Calculated properties

Compound, Space group, Functional, Result, lab value
BaCuS3Sc, Cmcm, HSE06 hybrid DFT, computed least direct gap 2.04 eV; computed band gap with spin-orbit coupling 1.80 eV; density 4.43 g/cm³; energy above competing phases -58 meV/atom, "optical gap = 2.06 eV (at an unstated temperature, by diffuse reflectance, on a powder), band gap = 2.06 eV (powder, diffuse reflection spectroscopy)"
weberite strontium pyroantimonate(0 0 1), -, r2SCAN+rVV10, surface energy 1.77 J/m2, -
IrSSb, Pca21, HSE06 hybrid DFT, computed least direct gap 2.34 eV; computed band gap with spin-orbit coupling 1.80 eV, -
Al16NbO40Ti7, Fmm2, r2SCAN meta-GGA, density 3.80 g/cm³; energy above competing phases 38 meV/atom; cohesive energy 6.54 eV/atom, -